Computed values

* La₂PtAu₃Ga₄ intermetallic (space group P4̄m2): DFT (r2SCAN) shear elastic modulus 30.4 GPa, modulus of elasticity in tension 83.4 GPa, Poisson ratio (ν) 0.37, mass density 10.9 g cm⁻³, hydrostatic bulk modulus 106 GPa, universal anisotropy index (5G_V/GR + KV/KR − 6) 0.54
* CaZnSi₂O₆ (space group C2/c): DFT (r2SCAN) shear elastic modulus 51.6 GPa, modulus of elasticity in tension 130 GPa, Poisson ratio (ν) 0.26, mass density 3.44 g cm⁻³, hydrostatic bulk modulus 81.0 GPa, universal anisotropy index (5G_V/GR + KV/KR − 6) 1.4; vs expt.: bulk modulus = 109.6 GPa (single crystal, high-pressure single-crystal X-ray diffraction)
* Ba₃GeO (space group Pnma): r²SCAN+rVV10 shear elastic modulus 23.1 GPa, modulus of elasticity in tension 58.6 GPa, Poisson ratio (ν) 0.27, mass density 5.45 g cm⁻³, hydrostatic bulk modulus 42.3 GPa, universal anisotropy index (5G_V/GR + KV/KR − 6) 0.04
* RuC4O4F6 (space group P-1): r²SCAN+rVV10 shear elastic modulus 8.3 GPa, modulus of elasticity in tension 20.9 GPa, Poisson ratio (ν) 0.27, mass density 2.98 g cm⁻³, hydrostatic bulk modulus 13.4 GPa, universal anisotropy index (5G_V/GR + KV/KR − 6) 4.8